Task: estimate the PBEsol+DMFT at 600 K, paramagnetic result for FeCdO2 [C2/m] (double counting: following, kelvin: 600).
Answer: DMFT band gap in the paramagnetic phase 0.4 eV, maximum persistent local moment μ_loc (one Cartesian component, paramagnetic DMFT) 3.9 μB and maximum DMFT instantaneous local moment √⟨m_z²⟩ 3.88 μB

Task: estimate the PBEsol+DMFT at 600 K, paramagnetic result for VCrO3 [R-3] (double counting: following, kelvin: 600).
Answer: DMFT band gap in the paramagnetic phase 0.7 eV and maximum persistent local moment μ_loc (one Cartesian component, paramagnetic DMFT) 2.9 μB

Task: estimate the PBEsol+DMFT at 600 K, paramagnetic result for VI3 [P-1] (double counting: following, kelvin: 600).
Answer: DMFT band gap in the paramagnetic phase 0.0 eV, maximum persistent local moment μ_loc (one Cartesian component, paramagnetic DMFT) 2.2 μB and maximum DMFT instantaneous local moment √⟨m_z²⟩ 2.46 μB
Experimentally, VI3 (phase not stated) has a band gap of 0.7 eV (bulk).

Task: estimate the PBEsol+DMFT at 600 K, paramagnetic result for CoMg3O4 [I4/mmm] (double counting: following, kelvin: 600).
Answer: DMFT band gap in the paramagnetic phase 4.4 eV, maximum persistent local moment μ_loc (one Cartesian component, paramagnetic DMFT) 2.9 μB and maximum DMFT instantaneous local moment √⟨m_z²⟩ 2.88 μB

Task: estimate the PBEsol+DMFT at 600 K, paramagnetic result for α-Sr2CrO4 [I4/mmm] (double counting: following, kelvin: 600).
Answer: DMFT band gap in the paramagnetic phase 0.0 eV, DMFT mass enhancement 4.0, electronic specific heat coefficient γ per formula unit from dynamical mean-field theory 103.2 mJ/(mol K²), maximum persistent local moment μ_loc (one Cartesian component, paramagnetic DMFT) 1.9 μB and maximum DMFT instantaneous local moment √⟨m_z²⟩ 2.33 μB
Measurements on Sr2CrO4 (I4/mmm) find a band gap of 0.3 eV (film, in-plane optical conductivity).

Q: What does PBEsol+DMFT at 600 K, paramagnetic give for CoB2O4 [I-4] (double counting: following, kelvin: 600)?
A: The DMFT band gap in the paramagnetic phase is 5.6 eV, the maximum persistent local moment μ_loc (one Cartesian component, paramagnetic DMFT) is 2.9 μB and the maximum DMFT instantaneous local moment √⟨m_z²⟩ is 2.90 μB.

Q: What does PBEsol+DMFT at 600 K, paramagnetic give for Na2FeSe2 [Ibam] (double counting: following, kelvin: 600)?
A: The DMFT band gap in the paramagnetic phase is 1.4 eV, the maximum persistent local moment μ_loc (one Cartesian component, paramagnetic DMFT) is 3.8 μB and the maximum DMFT instantaneous local moment √⟨m_z²⟩ is 3.79 μB.

Task: estimate the PBEsol+DMFT at 600 K, paramagnetic result for RhFeSbO6 [P42nm] (double counting: following, kelvin: 600).
Answer: DMFT band gap in the paramagnetic phase 0.0 eV, maximum persistent local moment μ_loc (one Cartesian component, paramagnetic DMFT) 4.1 μB and maximum DMFT instantaneous local moment √⟨m_z²⟩ 4.20 μB

Q: What does PBEsol+DMFT at 600 K, paramagnetic give for chromium arsenate [Cmcm] (double counting: following, kelvin: 600)?
A: The DMFT band gap in the paramagnetic phase is 2.6 eV, the maximum persistent local moment μ_loc (one Cartesian component, paramagnetic DMFT) is 2.9 μB and the maximum DMFT instantaneous local moment √⟨m_z²⟩ is 3.07 μB.

Task: estimate the PBEsol+DMFT at 600 K, paramagnetic result for TlFeO3 [Pnma] (double counting: following, kelvin: 600).
Answer: DMFT band gap in the paramagnetic phase 0.0 eV, maximum persistent local moment μ_loc (one Cartesian component, paramagnetic DMFT) 4.7 μB and maximum DMFT instantaneous local moment √⟨m_z²⟩ 4.70 μB

Q: What does PBEsol+DMFT at 600 K, paramagnetic give for HgCr2Se4 [Fd-3m] (double counting: following, kelvin: 600)?
A: The DMFT band gap in the paramagnetic phase is 0.8 eV, the maximum persistent local moment μ_loc (one Cartesian component, paramagnetic DMFT) is 3.3 μB and the maximum DMFT instantaneous local moment √⟨m_z²⟩ is 3.45 μB.
When HgCr2Se4 (Fd-3m) is measured, the band gap is 0.8 eV (295 K, optical absorption edge).

Q: What does PBEsol+DMFT at 600 K, paramagnetic give for monoclinic sodium manganese dioxide (double counting: following, kelvin: 600)?
A: The DMFT band gap in the paramagnetic phase is 2.4 eV, the maximum persistent local moment μ_loc (one Cartesian component, paramagnetic DMFT) is 3.9 μB and the maximum DMFT instantaneous local moment √⟨m_z²⟩ is 3.98 μB.

Q: What does PBEsol+DMFT at 600 K, paramagnetic give for CoMnSe2 [P-4m2] (double counting: following, kelvin: 600)?
A: The DMFT band gap in the paramagnetic phase is 2.6 eV, the maximum persistent local moment μ_loc (one Cartesian component, paramagnetic DMFT) is 4.8 μB and the maximum DMFT instantaneous local moment √⟨m_z²⟩ is 4.79 μB.

Q: What does PBEsol+DMFT at 600 K, paramagnetic give for VNbCrO6 [P42nm] (double counting: following, kelvin: 600)?
A: The DMFT band gap in the paramagnetic phase is 0.9 eV, the maximum persistent local moment μ_loc (one Cartesian component, paramagnetic DMFT) is 2.9 μB and the maximum DMFT instantaneous local moment √⟨m_z²⟩ is 3.07 μB.

Q: What does PBEsol+DMFT at 600 K, paramagnetic give for Li2FeO3 [C2/m] (double counting: following, kelvin: 600)?
A: The DMFT band gap in the paramagnetic phase is 0.7 eV, the maximum persistent local moment μ_loc (one Cartesian component, paramagnetic DMFT) is 3.8 μB and the maximum DMFT instantaneous local moment √⟨m_z²⟩ is 3.92 μB.

Q: What does PBEsol+DMFT at 600 K, paramagnetic give for CrLi2O3 [C2/m] (double counting: following, kelvin: 600)?
A: The DMFT band gap in the paramagnetic phase is 0.0 eV, the DMFT mass enhancement is 5.5, the electronic specific heat coefficient γ per formula unit from dynamical mean-field theory is 33.5 mJ/(mol K²), the maximum persistent local moment μ_loc (one Cartesian component, paramagnetic DMFT) is 1.9 μB and the maximum DMFT instantaneous local moment √⟨m_z²⟩ is 2.31 μB.